First-principles data

magnesium indium oxide (Imma); DFT-r2SCAN; volume 12.5 Å³/atom
K$_2$NaInBi$_2$ (Ibam); r2SCAN+rVV10; net moment 0.00 μB/atom
GeSiB$_5$ (C2); r2SCAN+rVV10; shear modulus 144 GPa; Young's modulus 333 GPa
CrNbO4 (P2/c); r2SCAN+U; lowest optical vibration at Γ 140 cm⁻¹
Li$_2$HgSiTe$_4$ (I-42m), temperature: 600, bands: hse06, carriers: electrons, doping: 19; perturbation theory (r2SCAN); electronic permittivity, as AMSET was given it 7.7
Li2YCu2Te4 (P-3m1); optB86b-vdW; volume 24.1 Å³/atom
Mg$_3$VS$_4$ (P6$_3$/mmc); r2SCAN+rVV10; volume 17.1 Å³/atom
Ge$_2$SiH$_2$SeCl$_2$ (P2$_1$/c); r2SCAN+rVV10; net moment 0.00 μB/atom
MgCoAlO4 (P4122), temperature: 300; Boltzmann equation in PET-MAD, on a structure that the potential relaxed and DFT didn't; mean lattice thermal conductivity at 300 K by the Boltzmann equation in a learned potential 40.28 W/(m K); lattice thermal conductivity in its best direction at 300 K by the Boltzmann equation in a learned potential 44.53 W/(m K); lattice thermal conductivity in its worst direction at 300 K by the Boltzmann equation in a learned potential 38.15 W/(m K); ratio of the best direction's lattice thermal conductivity to the worst's at 300 K by the Boltzmann equation in a learned potential 1.17; mean lattice thermal conductivity with one isotope of each element at 300 K by the Boltzmann equation in a learned potential 40.63 W/(m K); mean width of the phonons, as a share of their frequency, at 300 K by the Boltzmann equation in a learned potential 0.51 %
Be$_2$TaN$_3$ (Cc); DFT-r2SCAN; net moment 0.00 μB/atom
tin monoxide (R-3); DFT-r2SCAN; volume 21.7 Å³/atom; vs experimental value: SnO (P4/nmm): volume = 17.48 Å³/atom (diffraction)
CoSnTa$_2$O$_8$ (P-42$_1$m); r2SCAN+U, with HSE06's ε∞; highest vibration at Γ, with the longitudinal shift 893 cm⁻¹; static birefringence 0.08
Sn$_4$As (R-3m); DFT-r2SCAN; energy of formation 0.08 eV/atom
Rb2NiAs2 (Cmcm); DFT-HSE06; calculated least direct gap 1.59 eV
NaPtAlO$_4$ (Imma), (103) facet; DFT-r2SCAN (remark: may be polar); surface energy 1.63 J/m2
SiSeS (I4$_1$/a); DFT-r2SCAN; net moment 0.00 μB/atom
NaTl$_6$In$_7$S$_{14}$ (R-3); DFT-r2SCAN; volume 23.9 Å³/atom
Be$_6$BC$_2$ (Immm); DFT-r2SCAN; density 2.31 g/cm³; energy above competing phases 79 meV/atom; cohesive energy 5.04 eV/atom; states at Fermi level 0.11 per eV per atom
germania (I-42d); DFT-r2SCAN; energy of formation -1.75 eV/atom; vs experimental value: GeO2 (hexagonal, P3121): formation enthalpy = -132.58 kcal/mol (298 K, fluorine bomb calorimetry)
silicon-III; DFT-r2SCAN; depth of absorption at 30.4 nm by TDDFT 313.8 nm; depth of absorption at 58.4 nm by TDDFT 92.5 nm; reflectance at 30.4 nm by TDDFT 0.20 %; reflectance at 58.4 nm by TDDFT 6.8 %
Tl$_2$SrF$_4$ (I4/mmm); DFT-r2SCAN; electron mass in the lightest direction 0.51 mₑ; electron mass in the heaviest direction 8.84 mₑ; density-of-states mass of the electrons 1.98 mₑ; electrons' distance to the next band at their edge 0.05 eV; electrons' least distance to the next band, among the states near their edge 0.00 eV; distance from the electrons' edge to the other spin's 0.00 eV
CaHf$_4$TiCo$_4$PtSb$_6$ (P3m1); DFT-r2SCAN; net moment 0.00 μB/atom
Al$_8$Si (I4/mmm); DFT-r2SCAN; net moment 0.00 μB/atom
Pt2SnSiSe2 (R3), temperature: 900, bands: hse06, doping: 19; Boltzmann transport in two models of scattering (r2SCAN's bands fitted to HSE06's, with spin-orbit coupling); two-signed Seebeck coefficient at 900 K -329 μV/K